Calculated properties

CuO4Zn3 (Cm) was studied in r2SCAN meta-GGA, where its enthalpy of formation equals -1.34 eV per atom. Within PET-OMat-S (machine-learned potential), CN4Nb4Ti (R3m) is found to have a G_VRH of 115.9 GPa, an E_VRH of 304.6 GPa, an elastic stiffness c11 of 423.8 GPa, an elastic stiffness c12 of 169.9 GPa, an elastic stiffness c13 of 221.8 GPa and an elastic stiffness c33 of 383.6 GPa. Experiment gives CN4Nb4Ti (alloy, Fm-3m) a Young's modulus of 460 GPa (sound velocity). HfSn3O8 (C2/m) (+0.8% biaxial strain in the (001) plane) was studied in SevenNet-l3i5 (machine-learned potential), where its energy relative to the unstrained structure equals 1.218 meV/atom and its mean in-plane stress σ∥ (positive = tensile) equals 1.936 GPa. Within r2SCAN meta-GGA, CsMgI3 (cesium magnesium iodide) (P63/mmc) is found to have an average volume per atom of 42.0 Å^3/atom. anatase-type ZrO2 (I41/amd) (on the lattice of SnO2) was studied in PET-OMAD-S+D3(BJ) (machine-learned potential), where its lowest optical phonon frequency at Γ (imaginary shown as negative) equals 128.2 1/cm. HfN4Si2 (Cc) was studied in PET-OMAD-S (machine-learned potential), where its average volume per atom equals 10.6 Å^3/atom. Within MS2, ordered Zr0.5Ti0.5I4 (P2) is found to have a me* of 2.82 m₀. pyrochlore bismuth stannate (Fd-3m) (-2% uniaxial strain along [001]) was studied in GGA-PBE, where its mass per unit volume equals 8.276 g/cm³, its nearest-neighbor distance averaged over all atoms equals 2.152 Å, its minimum first-shell coordination distance d_min of Bi equals 2.321 Å, its first-shell Bi bond distance (max.) equals 2.618 Å and its strain averaged over the two transverse directions equals 0.590 %.